Simulation summary

r²SCAN predicts that LuPdAs [P-62m] has a net magnetization of 0.00 μB per atom. r²SCAN gives KRh3Bi2 [P6/mmm] an E_form of -0.06 eV per atom. r²SCAN predicts that KPbSb [P63mc] has a net magnetization of 0.00 μB per atom. r2SCAN+rVV10 predicts that SOF4 [Imm2] has a ρ of 2.59 g/cm^3 and an atomisation energy per atom of 3.26 eV per atom. HSE gives TcP2O7 [Pa-3] a calculated E_gap of 3.36 eV. r²SCAN gives Ca3CuOsO6 [R-3c] a volume per atom of 12.3 Å3/atom. r²SCAN predicts that gamma-TeO2 has a ρ of 5.57 g/cm^3, an E_hull (compound itself excluded from the hull) of -64 meV per atom and an atomisation energy per atom of 3.71 eV per atom. In experiments on TeO2 (P41212), the density is 5.75 g/cm³ and the cohesive energy is 241.8 kcal/mol. HSE predicts that LiCu2PS4 [I-42m] has a calculated E_gap of 2.95 eV. r²SCAN gives Ba2Pd2Pb [P4/mbm] an E_form of -0.60 eV per atom. GGA-PBE gives KInSnS4 [P21/m] an E_form of -0.74 eV per atom. HSE predicts that CuThNTe [P4/nmm] has a calculated E_gap of 1.84 eV. r2SCAN+rVV10 with independent particles and HSE06's gap predicts that Sc(SO4)Br [C2/c] (gap: HSE06, wavelength: 589, thickness: 500) has a polarization anisotropy of the absorption onset of 0.30 eV, an optical absorption coefficient α at 589 nm of 0.00 per μm, an ε∞ (IPA) of 3.17 and an Abbe coefficient of 31.9. r2SCAN+rVV10 predicts that K2NaBP2 [C2/m] has an E_form of -0.53 eV per atom. PBEsol+DMFT at 600 K, paramagnetic predicts that HfVBr6 [P-31m] has a largest single-axis instantaneous local moment from dynamical mean-field theory of 3.06 μB and a largest long-lived local moment along one axis in paramagnetic DMFT of 2.9 μB. r2SCAN+U predicts that LiGaO2 [Cmc21] (no spin) has a ρ of 5.01 g/cm^3. In experiments on LiGaO2 (orthorhombic, Pna21), the density is 4.175 g/cm³. r²SCAN predicts that KLa2Cu2As3 [R3m] has a volume per atom of 24.9 Å3/atom. r2SCAN+U gives TbCoO3 [Pnma] a bulk elastic modulus of 220 GPa. HSE gives LiTlAlF6 [P-31c] an Eg^HSE06 of 1.21 eV. r2SCAN+U predicts that LuFe2O4 [Cm] has a largest atomic magnetic moment of 3.82 μB, a Js of 0.07 T, a Fermi-level spin polarization magnitude of 16 % and an energy gain of the FM state over the most stable alternative spin configuration of -29 meV per magnetic atom. As measured, LuFe2O4 (charge-ordered layered rhombohedral-derived, R-3m) has a saturation moment per atom of 0.4143 μB (magnetisation). r²SCAN predicts that Na2MnF4 [Pbam] has an E_form of -2.94 eV per atom. r²SCAN predicts that Rb2LiScSb2 [Ibam] has a volume per atom of 34.9 Å3/atom. r2SCAN+rVV10 predicts that Tl2SiCl6 [P-3m1] has an E_form of -1.31 eV per atom. r²SCAN predicts that Er2CuO4 [I4/mmm] (remark: 4f moments left out) has a largest atomic magnetic moment of 0.48 μB, a Js of 0.00 T and an energy gain of the FM state over the most stable alternative spin configuration of -46 meV per magnetic atom. r²SCAN predicts that MgInGaTe4 [R3m] has a ρ of 5.11 g/cm^3, an E_hull (compound itself excluded from the hull) of 28 meV per atom and an atomisation energy per atom of 2.88 eV per atom. r2SCAN+rVV10 gives NaPd2AlO6 [P-31m] a net magnetization of 0.00 μB per atom. GGA-PBE predicts that C14 Ti2Ni3Si has a volume per atom of 12.7 Å3/atom. r²SCAN predicts that Li2Ni3F12 [P-1] has a ρ of 3.84 g/cm^3, an E_hull (compound itself excluded from the hull) of 30 meV per atom and an atomisation energy per atom of 3.81 eV per atom. GGA-PBE predicts that BaFeF4 [Cmc21] has an E_form of -2.90 eV per atom. r2SCAN+rVV10 predicts that Tl2Cd3Te4 [C2/c] has a calculated E_gap of 0.94 eV. GGA-PBE predicts that Rb2CuF4 [Cmce] has a ρ of 4.01 g/cm^3, an E_hull (compound itself excluded from the hull) of -23 meV per atom and an atomisation energy per atom of 3.65 eV per atom. r²SCAN predicts that Zr3O [Pmma] has a net magnetization of 0.00 μB per atom. r2SCAN+U+rVV10 predicts that BaFeAlO4 [P63] has a ρ of 4.35 g/cm^3.